cobalt palladium platinum germanide Co2PdPtGe2 in P4mm by r2SCAN+DMFT at 600 K with a fixed double counting, paramagnetic => paramagnetic DMFT band gap 0.0 eV, maximum instantaneous local moment along a single axis (DMFT) 1.43 Bohr magnetons, largest long-lived local moment along one axis in paramagnetic DMFT 0.42 Bohr magnetons
V2GeN in P6_3/mmc, double counting: fixed, bands: pbesol, kelvin: 600 by PBEsol+DMFT at 600 K with a fixed double counting, paramagnetic => paramagnetic DMFT band gap 0.0 eV, correlation-induced mass enhancement calculated with DMFT 1.33, γ_DMFT per f.u. 13.3 mJ/(mol K²), largest long-lived local moment along one axis in paramagnetic DMFT 0.31 Bohr magnetons, maximum instantaneous local moment along a single axis (DMFT) 1.85 Bohr magnetons; vs lab value: V2GeN (P63/mmc): band gap = 0 eV (metallic, no gap)
intermetallic Nb4Mn6ZnGa in P-3m1, double counting: fixed, bands: r2scan, kelvin: 600 by r2SCAN+DMFT at 600 K with a fixed double counting, paramagnetic => paramagnetic DMFT band gap 0.0 eV, correlation-induced mass enhancement calculated with DMFT 1.45, γ_DMFT per f.u. 47.0 mJ/(mol K²), largest long-lived local moment along one axis in paramagnetic DMFT 0.51 Bohr magnetons, maximum instantaneous local moment along a single axis (DMFT) 2.00 Bohr magnetons
hafnium manganese phosphide HfMn4P2 in P4_2/mnm, double counting: fixed, bands: r2scan, kelvin: 600 by r2SCAN+DMFT at 600 K with a fixed double counting, paramagnetic => paramagnetic DMFT band gap 0.0 eV, largest long-lived local moment along one axis in paramagnetic DMFT 0.60 Bohr magnetons, maximum instantaneous local moment along a single axis (DMFT) 2.07 Bohr magnetons
chromium niobium oxide CrNb12O10 in P4/mmm, j: 0.74, double counting: following, bands: r2scan, kelvin: 600 by r2SCAN+DMFT at 600 K with J = 0.74 eV, paramagnetic => paramagnetic DMFT band gap 0.0 eV, largest long-lived local moment along one axis in paramagnetic DMFT 1.70 Bohr magnetons, maximum instantaneous local moment along a single axis (DMFT) 2.63 Bohr magnetons
vanadium palladium selenide VPd5Se in P4/mmm, double counting: fixed, bands: pbesol, kelvin: 600 by PBEsol+DMFT at 600 K with a fixed double counting, paramagnetic => paramagnetic DMFT band gap 0.0 eV, largest long-lived local moment along one axis in paramagnetic DMFT 2.04 Bohr magnetons, maximum instantaneous local moment along a single axis (DMFT) 2.56 Bohr magnetons
iron aluminum germanide Fe6Al9Ge in P4mm, double counting: fixed, bands: pbesol, kelvin: 600 by PBEsol+DMFT at 600 K with a fixed double counting, paramagnetic => paramagnetic DMFT band gap 0.0 eV, correlation-induced mass enhancement calculated with DMFT 1.42, γ_DMFT per f.u. 27.9 mJ/(mol K²), largest long-lived local moment along one axis in paramagnetic DMFT 0.31 Bohr magnetons, maximum instantaneous local moment along a single axis (DMFT) 1.66 Bohr magnetons
intermetallic TaFe2 in P6_3/mmc, double counting: fixed, bands: pbesol, kelvin: 600 by PBEsol+DMFT at 600 K with a fixed double counting, paramagnetic => paramagnetic DMFT band gap 0.0 eV, correlation-induced mass enhancement calculated with DMFT 1.52, γ_DMFT per f.u. 12.1 mJ/(mol K²), largest long-lived local moment along one axis in paramagnetic DMFT 0.45 Bohr magnetons, maximum instantaneous local moment along a single axis (DMFT) 1.85 Bohr magnetons; vs lab value: TaFe2 (P63/mmc): band gap = 0 eV (metallic, no gap)
potassium copper iron sulfide K2Cu4Fe2S5 in I4/mmm, double counting: fixed, bands: pbesol, kelvin: 600 by PBEsol+DMFT at 600 K with a fixed double counting, paramagnetic => paramagnetic DMFT band gap 0.0 eV, correlation-induced mass enhancement calculated with DMFT 1.19, γ_DMFT per f.u. 11.4 mJ/(mol K²), largest long-lived local moment along one axis in paramagnetic DMFT 0.26 Bohr magnetons, maximum instantaneous local moment along a single axis (DMFT) 1.84 Bohr magnetons
Pd4S in P-421c by r2SCAN+DMFT at 600 K with a fixed double counting, paramagnetic => paramagnetic DMFT band gap 0.0 eV, correlation-induced mass enhancement calculated with DMFT 1.07, γ_DMFT per f.u. 5.5 mJ/(mol K²), maximum instantaneous local moment along a single axis (DMFT) 0.68 Bohr magnetons, largest long-lived local moment along one axis in paramagnetic DMFT 0.02 Bohr magnetons
titanium vanadium antimonide TiVSb in P-3m1, double counting: fixed, bands: pbesol, kelvin: 600 by PBEsol+DMFT at 600 K with a fixed double counting, paramagnetic => paramagnetic DMFT band gap 0.0 eV, correlation-induced mass enhancement calculated with DMFT 2.62, γ_DMFT per f.u. 35.2 mJ/(mol K²), largest long-lived local moment along one axis in paramagnetic DMFT 1.58 Bohr magnetons, maximum instantaneous local moment along a single axis (DMFT) 2.46 Bohr magnetons
intermetallic LiRhSn in P6_3/mmc by r2SCAN+DMFT at 600 K with a fixed double counting, paramagnetic => paramagnetic DMFT band gap 0.0 eV, correlation-induced mass enhancement calculated with DMFT 1.10, γ_DMFT per f.u. 2.9 mJ/(mol K²), maximum instantaneous local moment along a single axis (DMFT) 1.08 Bohr magnetons, largest long-lived local moment along one axis in paramagnetic DMFT 0.00 Bohr magnetons
cobalt monophosphide in Pnma, double counting: fixed, bands: r2scan, kelvin: 600 by r2SCAN+DMFT at 600 K with a fixed double counting, paramagnetic => paramagnetic DMFT band gap 0.0 eV, correlation-induced mass enhancement calculated with DMFT 1.30, γ_DMFT per f.u. 2.8 mJ/(mol K²), largest long-lived local moment along one axis in paramagnetic DMFT 0.10 Bohr magnetons, maximum instantaneous local moment along a single axis (DMFT) 1.32 Bohr magnetons
intermetallic TaMoMn4 in P6_3mc, double counting: fixed, bands: pbesol, kelvin: 600 by PBEsol+DMFT at 600 K with a fixed double counting, paramagnetic => paramagnetic DMFT band gap 0.0 eV, correlation-induced mass enhancement calculated with DMFT 1.91, γ_DMFT per f.u. 51.8 mJ/(mol K²), largest long-lived local moment along one axis in paramagnetic DMFT 1.07 Bohr magnetons, maximum instantaneous local moment along a single axis (DMFT) 2.34 Bohr magnetons
intermetallic ScCoNi4 in F-43m, double counting: fixed, bands: r2scan, kelvin: 600 by r2SCAN+DMFT at 600 K with a fixed double counting, paramagnetic => paramagnetic DMFT band gap 0.0 eV, largest long-lived local moment along one axis in paramagnetic DMFT 1.63 Bohr magnetons, maximum instantaneous local moment along a single axis (DMFT) 1.84 Bohr magnetons
YMnNi4 in F-43m, double counting: fixed, bands: r2scan, kelvin: 600 by r2SCAN+DMFT at 600 K with a fixed double counting, paramagnetic => paramagnetic DMFT band gap 0.0 eV, largest long-lived local moment along one axis in paramagnetic DMFT 3.84 Bohr magnetons, maximum instantaneous local moment along a single axis (DMFT) 3.95 Bohr magnetons
intermetallic V6InSn in P4/mmm, double counting: fixed, bands: pbesol, kelvin: 600 by PBEsol+DMFT at 600 K with a fixed double counting, paramagnetic => paramagnetic DMFT band gap 0.0 eV, correlation-induced mass enhancement calculated with DMFT 1.73, γ_DMFT per f.u. 56.1 mJ/(mol K²), largest long-lived local moment along one axis in paramagnetic DMFT 0.80 Bohr magnetons, maximum instantaneous local moment along a single axis (DMFT) 2.14 Bohr magnetons
intermetallic TaCo2Zn in Fm-3m, double counting: fixed, bands: r2scan, kelvin: 600 by r2SCAN+DMFT at 600 K with a fixed double counting, paramagnetic => paramagnetic DMFT band gap 0.0 eV, largest long-lived local moment along one axis in paramagnetic DMFT 0.30 Bohr magnetons, maximum instantaneous local moment along a single axis (DMFT) 1.39 Bohr magnetons
Ti6Mn9Ga2Si in P-3m1, double counting: fixed, bands: pbesol, kelvin: 600 by PBEsol+DMFT at 600 K with a fixed double counting, paramagnetic => paramagnetic DMFT band gap 0.0 eV, correlation-induced mass enhancement calculated with DMFT 2.00, γ_DMFT per f.u. 104.2 mJ/(mol K²), largest long-lived local moment along one axis in paramagnetic DMFT 1.03 Bohr magnetons, maximum instantaneous local moment along a single axis (DMFT) 2.33 Bohr magnetons
calcium iron silicide CaFe2Si2 in I4/mmm, double counting: fixed, bands: r2scan, kelvin: 600 by r2SCAN+DMFT at 600 K with a fixed double counting, paramagnetic => paramagnetic DMFT band gap 0.0 eV, largest long-lived local moment along one axis in paramagnetic DMFT 0.91 Bohr magnetons, maximum instantaneous local moment along a single axis (DMFT) 1.91 Bohr magnetons
NiGe35Si4 in I-4, double counting: fixed, bands: pbesol, kelvin: 600 by PBEsol+DMFT at 600 K with a fixed double counting, paramagnetic => paramagnetic DMFT band gap 0.0 eV, correlation-induced mass enhancement calculated with DMFT 1.04, γ_DMFT per f.u. 21.1 mJ/(mol K²), largest long-lived local moment along one axis in paramagnetic DMFT 0.09 Bohr magnetons, maximum instantaneous local moment along a single axis (DMFT) 0.98 Bohr magnetons
Mn3GeC in Cmcm, double counting: fixed, bands: r2scan, kelvin: 600 by r2SCAN+DMFT at 600 K with a fixed double counting, paramagnetic => paramagnetic DMFT band gap 0.0 eV, long-time local moment from DMFT 2.45 Bohr magnetons, instantaneous local moment from dynamical mean-field theory 2.92 Bohr magnetons
intermetallic W2Mo2Mn3 in P6/mmm, double counting: fixed, bands: pbesol, kelvin: 600 by PBEsol+DMFT at 600 K with a fixed double counting, paramagnetic => paramagnetic DMFT band gap 0.0 eV, correlation-induced mass enhancement calculated with DMFT 1.57, γ_DMFT per f.u. 36.1 mJ/(mol K²), largest long-lived local moment along one axis in paramagnetic DMFT 0.71 Bohr magnetons, maximum instantaneous local moment along a single axis (DMFT) 2.10 Bohr magnetons
cobalt palladium boride CoPd6B3 in P6_3mc, double counting: fixed, bands: pbesol, kelvin: 600 by PBEsol+DMFT at 600 K with a fixed double counting, paramagnetic => paramagnetic DMFT band gap 0.0 eV, correlation-induced mass enhancement calculated with DMFT 1.50, γ_DMFT per f.u. 13.1 mJ/(mol K²), largest long-lived local moment along one axis in paramagnetic DMFT 0.60 Bohr magnetons, maximum instantaneous local moment along a single axis (DMFT) 1.55 Bohr magnetons